First-principles data

Sr2Mn2O5 (Pbam) by r²SCAN (remark: not the ground state) => maximum site-projected spin moment 3.347 Bohr magnetons [experiment: ordered moment = 3.44 μB (for Mn, 20 K, neutron powder diffraction)]